DFT results

PBE run on YPb₃ (Pm3̄m) (remark: doubtful) finished: Fermi-surface average of vF = 6.477 10⁵ m/s
r2SCAN run on WSiC₂ (P3m1) (remark: doubtful: it includes the strain energy of another functional's geometry) finished: formation energy = 0.17 eV atom⁻¹
MACE-MPA-0+D3(BJ) (machine-learned potential) run on brownmillerite Sr₂In₂O₅ finished: volume per atom = 15.8 Å^3/atom; vs experiment: volume = 15.46 Å³/atom (diffraction)
PBE+D3(BJ) run on Al₂NP (R3m), ε_biax = +1% in the (0001) plane finished: volume per atom = 15.1 Å^3/atom
PBEsol run on Zn6S5Se (P-4m2) finished: arithmetic mean of the Voigt and Reuss shear moduli = 33.58 GPa, Hill Young's modulus EH = 87.87 GPa, second-order elastic constant C11 = 130.5 GPa, second-order elastic constant C12 = 36.38 GPa, second-order elastic constant C13 = 62.60 GPa
GLLB-SC run on SrGeCl₄ (P4/nmm), at the lattice parameters of BaGeCl₄ finished: calculated bandgap = 4.79 eV
rev-vdW-DF2 run on AlP₂N₃ (C2/m), ε_biax = -1% in the (001) plane finished: volume per atom = 12.1 Å^3/atom
PBE+D3(BJ) run on MoVSSe₃ (P3m1) finished: total magnetic moment per atom = 0.13 μB per atom
PBEsol run on K₂CuBiCl₆ (Fm3̄m) finished: hole conductivity effective mass (directional harmonic mean) = 0.398 m₀
PBE run on LuTaO₄ (I4̄m2) (remark: doubtful) finished: CBM effective mass = 0.49 m₀
PET-MAD-S 1.6 (machine-learned potential) run on GeSi2N4 (P21/m), -0.8% biaxial strain in the (001) plane finished: volume per atom = 10.9 Å^3/atom
LDA run on diamond-cubic Ge finished: incompressibility = 67 GPa; vs experiment: bulk modulus = 77 GPa (diamond structure, single crystal)
PBEsol run on PdNiIn₃ (P3m1), -0.75% [0001] uniaxial strain finished: near-Fermi-level density of states (DOS, window half-width ≈ 0.2 eV) = 0.310 states/eV per atom, applied uniaxial stress (σ > 0 for tension) = -1.340 GPa
PBE run on HfZrSe₂Te₂, nanosheet finished: lattice constant a = 3.877 Å, lattice parameter b = 6.711 Å, mean distance to the closest neighbouring atom = 2.755 Å, geometric thickness (center to center of the outermost atoms) = 3.365 Å
LDA run on Na₆CdI₈ (Fm3̄m) finished: CBM effective mass = 0.39 m₀
MACE-MPA-0+D3(BJ) (machine-learned potential) run on berlinite AlPO₄ (P3₁21) finished: formation energy = -2.84 eV atom⁻¹; vs experiment: formation enthalpy = -1734 kJ/mol (hexagonal, 298.15 K)
PBE run on CuFePt₃Ni₃ (P4̄m2) finished: volume per atom = 13.1 Å^3/atom
PBE run on Bi₂SSeTe, nanosheet (remark: doubtful) finished: CBM depth below vacuum = 5.08 eV
PBEsol run on cubic CsCdCl₃ (Pm3̄m) finished: CBM effective mass = 0.24 m₀
PBEsol run on SnSi4C5 (R3m) finished: hole conductivity effective mass (directional harmonic mean) = 0.606 m₀
PET-OMat-S (machine-learned potential) run on LuSmTe₂ (R3̄m) (remark: without LO-TO splitting) finished: top zone-centre optical mode = 148 cm⁻¹
TPSS run on α-TiAu finished: near-Fermi-level density of states (DOS, window half-width ≈ 0.2 eV) = 0.529 states/eV per atom
rVV10 run on MgZnCl₄ (P2/m), at the lattice parameters of CdZnCl₄ finished: calculated lowest direct band-gap energy E_dir = 3.510 eV
PET-MAD-S 1.6 (machine-learned potential) run on YScInN3 (P3m1) finished: formation energy = -1.37 eV atom⁻¹